When Li on the Mg site (Li_Mg) in Ca2 Mg1 O3 in P-3m1 is calculated with r2SCAN, against HSE06's band edges, the acceptor ionization energy is 1.01 eV and the trap depth of the deepest defect level, relative to the nearest band edge is 1.01 eV.
When the (1 1 0) Ba(ClO3)2·H2O surface in C2/c is calculated with DD-RSH-CAM, as a correction to r2SCAN+rVV10 (remark: about 0.3 eV more on a face of like energy), the ionization energy (IE) calculated with the DD-RSH-CAM hybrid functional is 9.80 eV and the electron affinity χ calculated with DD-RSH-CAM is -0.11 eV.
When the (0 0 1) As1 S1 Sc1 surface in P4/nmm is calculated with r2SCAN+rVV10, the surface energy per unit area is 0.8 J m-2.
We ran derived from a search for surface states (r2SCAN) on Ba1 Cu1 F1 Se1 in P4/nmm (remark: may differ on a face or cut of like energy) and found that its surface band gap as a percentage of the bulk gap at the semi-local level is 87 %.
We ran DFT (r2SCAN) on PrTiGe in P4/nmm (remark: 4f moments left out) and found that its magnetization M is 0.0 μB/atom.
When a neutral In vacancy in Ti2InN in P63/mmc (In-rich) is calculated with DFT (r2SCAN), the energy of formation is 1.7 eV.
We ran hybrid DFT (HSE06) on Mg2MnNb2O8 in C2/c and found that its E_form is -2.7 eV per atom.
When the (3 1 0) Ca1 Cu4 Sn2 surface in I4/mcm is calculated with DFT (r2SCAN), the surface energy per unit area is 0.9 J m-2.
When Ag16 Al8 Ga8 O1 Se31 in P1 is calculated with DFT (r2SCAN), the V/N is 24 Å^3/atom.
We ran DFT (r2SCAN) on In1 Ti2 V1 in Cmcm (remark: the magnetic order is undecided) and found that its largest atom-resolved magnetic moment is 1.91 Bohr magnetons, its saturation magnetic polarisation J_s is 0.00 T, its magnitude of the spin polarisation of the Fermi-level density of states is 0.00 % and its magnetic energy difference ΔE = E_other − E_FM (lowest-energy other order) is -3 meV per magnetic atom.
We ran DFT (r2SCAN) on the (3 0 1) ordered Ag2Te0.5S2.5 surface in I4/m and found that its surface energy per unit area is 0.4 J m-2.
When C2 P1 Ti3 in P63/mmc is calculated with DFT (r2SCAN) (remark: metallic, and in good metals electrons carry most of the heat), the carrier thermal conductivity at 300 K according to the Wiedemann–Franz law is 31.00 W/mK, the Debye velocity v_D is 6.14 km/s, the fastest elastic wave speed in any crystal direction is 9.81 km/s, the minimum sound velocity over all directions is 5.09 km/s, the characteristic acoustic impedance of the polycrystalline material is 43.7 MRayl and the amorphous limit of the lattice thermal conductivity at 300 K from the Cahill model is 1.52 W/mK.
When Ag20 Au15 Ti1 in Pmm2 is calculated with DFT (PBEsol), the density is 14.21 g/cm³, the energy relative to competing phases is 41 meV per atom and the total density of states (TDOS) at E_F is 0.39 per eV per atom.
We ran DFT (r2SCAN) on the (1 1 1) Al1 Sc2 Zn2 surface in Cmmm and found that its WF is 3.7 eV.
When CdZn3Ni36O40 in P-1 is calculated with hybrid DFT (HSE06) (remark: the magnetic order is undecided), the magnetization M is 0.1 μB/atom.
We ran DFT (r2SCAN) on Ag1 Na3 Se2 in Ibam and found that its compression modulus is 27 GPa.
We ran DFT (r2SCAN) on Co6 Fe1 Mn5 in Cmmm and found that its shear modulus is 115 GPa and its modulus of elasticity in tension is 291 GPa.
When inverse spinel dizinc stannate in Imma is calculated with r2SCAN+rVV10, the V/N is 12 Å^3/atom.
We ran r2SCAN+rVV10 on the (10-1) surface of Fe2VSe3 in P21/m and found that its VBM depth below vacuum is 5.1 eV.
We ran DFT (r2SCAN) on Al1 Cu11 La1 in C2/m and found that its compression modulus is 123 GPa.
When UIrAl in P-62m is calculated with DFT (r2SCAN), the shear modulus is 57 GPa and the modulus of elasticity in tension is 151 GPa.
When ScWO4 in Cmmm is calculated with r2SCAN+U, from the elastic constants, the longitudinal sound velocity v_l (polycrystalline average) is 7.14 km/s, the S-wave velocity V_S of the polycrystalline aggregate is 3.83 km/s and the elastic Debye temperature is 547 K.
When Ba3Ga3N5 (C2/c) is measured, the volume is 17.38 Å³/atom (293 K, diffraction). We ran DFT-LDA on Ba3Ga3N5 in C2/c (compare: mixture) and found that its V_LDA is 16.50 Å^3/atom and its E_f (LDA) is -0.802 eV per atom.
We ran r2SCANh on Ir6 O36 Tl1 Y17 in P1 (no spin) and found that its density is 6.97 g/cm³.
We ran DFT (r2SCAN) on the (1 1 1) Ag2 Cd1 Lu1 surface in Fm-3m and found that its surface energy per unit area is 1.2 J m-2.
We ran r2SCAN+rVV10 on the (0 5 1) Au2 S2 Sn1 Te1 surface in Imm2 and found that its surface energy per unit area is 0.3 J m-2.
When TiVGaN in P-3m1 is calculated with DFT (r2SCAN), the compression modulus is 182 GPa.
We ran r2SCAN+U on As2 Ni1 O7 Zn1 in P21/c and found that its calculated min. direct gap is 3.12 eV and its bandgap calculated with spin–orbit coupling (SOC) is 3.00 eV.
When Ga4O2(BO4)(BO3) in Pmn21 is calculated with DFT (r2SCAN), the magnetization M is 0.0 μB/atom.
We ran DFT (r2SCAN) on Ge1 Ti2 Zr1 in Cmcm and found that its density is 5.97 g/cm³, its energy relative to competing phases is 4 meV per atom, its atomization energy per atom is 5.35 eV per atom and its total density of states (TDOS) at E_F is 0.69 per eV per atom.
We ran DFT (r2SCAN) on Mg1 Rh1 Sc4 in F-43m (remark: the magnetic order is undecided) and found that its largest atom-resolved magnetic moment is 0.11 Bohr magnetons, its saturation magnetic polarisation J_s is 0.07 T, its magnitude of the spin polarisation of the Fermi-level density of states is 22 % and its magnetic energy difference ΔE = E_other − E_FM (lowest-energy other order) is 2 meV per magnetic atom.
We ran DFT (r2SCAN) on the (1 1 3) Fe5 Ni7 surface in P4/mmm (slab: large) and found that its N adsorption energy (r2SCAN) is -0.43 eV, its O adsorption energy (r2SCAN) is -0.79 eV and its r2SCAN-calculated ΔΔE_ads(N − O) is 0.363 eV.